LaNiSiN (P4/nmm, No. 129) was studied in r2SCAN meta-GGA, where its lattice constant a equals 3.827 Å, its lattice constant c equals 8.327 Å, its density equals 6.527 g/cm³ and its mean distance to the nearest neighbour equals 2.079 Å.
RbLi2SbBr6 (R-3, No. 148) ((0001) in-plane biaxial strain of -1.6%) was studied in HSE06 hybrid DFT, where its lattice constant a equals 6.851 Å, its lattice constant c equals 25.23 Å, its density equals 3.403 g/cm³, its mean distance to the nearest neighbour equals 2.798 Å, its shortest distance from Li to its first shell of neighbours equals 2.712 Å and its longest distance from Li to its first shell of neighbours equals 2.789 Å.
Within r2SCAN meta-GGA, wolframite-type magnesium tungsten oxide (P2/c, No. 13) is found to have a lattice constant a of 4.685 Å, a lattice constant b of 5.687 Å, a lattice constant c of 4.923 Å, a density of 6.892 g/cm³, a mean distance to the nearest neighbour of 1.871 Å and a β of the conventional cell of 90.51 °. In the lab, it shows a = 4.686, b = 5.674, c = 4.927 Å (powder XRD, on the paper's own axes) and a density of 6.8 g/cm³ (monoclinic).
Within r2SCAN meta-GGA, Y2GaSi2 (yttrium gallium silicide) (C2/m, No. 12) is found to have a lattice constant a of 7.130 Å, a lattice constant b of 8.618 Å, a lattice constant c of 4.041 Å, a density of 4.929 g/cm³, a mean distance to the nearest neighbour of 2.688 Å and a mean distance from Ga to its 4 nearest neighbours of 2.668 Å.
Within r2SCAN meta-GGA, Ti6Ga2As (titanium gallium arsenide) (P-62m, No. 189) is found to have a lattice constant a of 7.014 Å, a lattice constant c of 3.447 Å, a density of 5.671 g/cm³ and a mean distance to the nearest neighbour of 2.624 Å.
Within r2SCAN meta-GGA, Ca4SnAs (calcium tin arsenide) (P4/mmm, No. 123) is found to have a lattice constant a of 5.134 Å, a lattice constant c of 7.252 Å, a density of 3.075 g/cm³ and a mean distance to the nearest neighbour of 3.116 Å.
SnSi7 (R3) (+3% biaxial strain in the (0001) plane) was studied in r2SCAN meta-GGA, where its lattice constant a equals 9.989 Å, its lattice constant c equals 5.699 Å, its density equals 3.190 g/cm³, its mean distance to the nearest neighbour equals 2.399 Å, its shortest distance from Si to its first shell of neighbours equals 2.339 Å and its longest distance from Si to its first shell of neighbours equals 2.658 Å.
Within r2SCAN meta-GGA, gallium(III) nitride (GaN) (R3m, No. 160) (at 5 GPa) is found to have a lattice constant a of 3.156 Å, a lattice constant c of 38.61 Å, a density of 6.262 g/cm³, a mean distance to the nearest neighbour of 1.931 Å, a shortest distance from Ga to its first shell of neighbours of 1.930 Å and a longest distance from Ga to its first shell of neighbours of 1.935 Å. As measured, GaN (wurtzite, P63mc) at ambient pressure has a density of 6.15 g/cm³.
Within r2SCAN meta-GGA, Cu2HgSiSeTe3 (Cm, No. 8) is found to have a lattice constant a of 8.557 Å, a lattice constant b of 8.584 Å, a lattice constant c of 7.162 Å, a density of 6.380 g/cm³, a mean distance to the nearest neighbour of 2.493 Å and a β of the conventional cell of 126.0 °.
Within r2SCAN meta-GGA, Pt2CoAl3 (P4/mmm) (-0.75% uniaxial strain along [110]) is found to have a lattice constant a of 2.819 Å, a lattice constant c of 10.04 Å, a density of 11.02 g/cm³, a mean distance to the nearest neighbour of 2.561 Å, a shortest distance from Co to its first shell of neighbours of 2.454 Å and a longest distance from Co to its first shell of neighbours of 2.465 Å.
Within r2SCAN meta-GGA, Ca4SeTe3 (Cmmm, No. 65) (uniaxially strained by -1.5% along [010]) is found to have a lattice constant a of 8.897 Å, a lattice constant b of 12.36 Å, a lattice constant c of 4.444 Å, a density of 4.229 g/cm³, a mean distance to the nearest neighbour of 3.068 Å and a shortest distance from Te to its first shell of neighbours of 3.090 Å.
GeSi2C2Sn (P3m1) was studied in r2SCAN meta-GGA, where its lattice constant a equals 3.503 Å, its lattice constant c equals 8.790 Å, its density equals 4.827 g/cm³, its mean distance to the nearest neighbour equals 2.060 Å, its shortest distance from Sn to its first shell of neighbours equals 2.163 Å and its longest distance from Sn to its first shell of neighbours equals 2.219 Å.
Within r2SCAN meta-GGA, the Pt-Cu-Al compound Pt3CuAl2 (P3m1, No. 156) ((0001) in-plane biaxial strain of +2.4%) is found to have a lattice constant a of 2.901 Å, a lattice constant c of 12.42 Å, a density of 12.89 g/cm³, a mean distance to the nearest neighbour of 2.546 Å, a shortest distance from Cu to its first shell of neighbours of 2.605 Å and a longest distance from Cu to its first shell of neighbours of 2.901 Å.
GaO (Immm) (at 2 GPa) was studied in r2SCAN meta-GGA, where its lattice constant a equals 3.270 Å, its lattice constant b equals 3.950 Å, its lattice constant c equals 8.188 Å, its density equals 5.382 g/cm³, its mean distance to the nearest neighbour equals 1.947 Å and its shortest distance from O to its first shell of neighbours equals 1.947 Å.
silver tantalate (AgTaO3) (C2/m, No. 12) was studied in r2SCAN meta-GGA, where its lattice constant a equals 9.524 Å, its lattice constant b equals 8.348 Å, its lattice constant c equals 7.215 Å, its density equals 7.820 g/cm³, its mean distance to the nearest neighbour equals 1.960 Å and its β of the conventional cell equals 94.07 °. In the lab, AgTaO3 (perovskite type) shows a density of 9.244 g/cm³ (X-ray cell volume).
Within r2SCAN meta-GGA, HfFeIrIn (F-43m) is found to have a lattice constant a of 6.343 Å, a density of 14.09 g/cm³, a mean distance to the nearest neighbour of 2.746 Å, a shortest distance from Fe to its first shell of neighbours of 2.746 Å and a longest distance from Fe to its first shell of neighbours of 2.746 Å.
LaLuCu2O2Se2 (P4mm, No. 99) was studied in r2SCAN meta-GGA, where its lattice constant a equals 3.933 Å, its lattice constant c equals 8.774 Å, its density equals 7.721 g/cm³, its mean distance to the nearest neighbour equals 2.370 Å, its shortest distance from Lu to its first shell of neighbours equals 2.207 Å and its longest distance from Lu to its first shell of neighbours equals 2.207 Å.
Within r2SCAN meta-GGA, the Mg-Ti-Ru-Ir compound MgTiRuIr (F-43m, No. 216) ((111) in-plane biaxial strain of -1%) is found to have a lattice constant a of 6.127 Å, a density of 10.56 g/cm³, a mean distance to the nearest neighbour of 2.640 Å, a shortest distance from Ti to its first shell of neighbours of 2.639 Å, a longest distance from Ti to its first shell of neighbours of 2.696 Å and a strain normal to the (111) plane of 0.918 %.
MgHgS2 (magnesium mercury sulfide) (R-3m, No. 166) was studied in r2SCAN meta-GGA, where its lattice constant a equals 3.936 Å, its lattice constant c equals 21.54 Å, its density equals 4.982 g/cm³, its mean distance to the nearest neighbour equals 2.392 Å and its shortest distance from Hg to another atom equals 2.322 Å.
TaNb3Ni2 (Amm2) (-2.4% biaxial strain in the (100) plane) was studied in r2SCAN meta-GGA, where its lattice constant a equals 3.710 Å, its lattice constant b equals 4.100 Å, its lattice constant c equals 12.03 Å, its density equals 10.47 g/cm³, its mean distance to the nearest neighbour equals 2.613 Å and its shortest distance from Ni to its first shell of neighbours equals 2.603 Å.
the Ni-Ag compound NiAg5 (Cmmm, No. 65) ((001) in-plane biaxial strain of +0.75%) was studied in r2SCAN meta-GGA, where its lattice constant a equals 4.085 Å, its lattice constant b equals 12.03 Å, its lattice constant c equals 3.946 Å, its density equals 10.25 g/cm³, its mean distance to the nearest neighbour equals 2.769 Å and its shortest distance from Ag to its first shell of neighbours equals 2.759 Å.
the Ca-Zn-Ga-Al compound CaZn2GaAl (F222, No. 22) was studied in r2SCAN meta-GGA (remark: doubtful: the k-mesh, or the interpolation on it, may be too coarse), where its lattice constant a equals 5.752 Å and its lattice constant b equals 5.781 Å.
In4AlP4As (I-4m2, No. 119) was studied in r2SCAN meta-GGA, where its lattice constant a equals 4.138 Å, its lattice constant c equals 29.32 Å, its density equals 4.531 g/cm³ and its mean distance to the nearest neighbour equals 2.517 Å.
Within r2SCAN meta-GGA, In2GaP3 (indium gallium phosphide) (I-4m2, No. 119) is found to have a lattice constant a of 4.059 Å, a lattice constant c of 17.35 Å, a density of 4.558 g/cm³, a mean distance to the nearest neighbour of 2.470 Å, a shortest distance from P to its first shell of neighbours of 2.405 Å and a longest distance from P to its first shell of neighbours of 2.541 Å.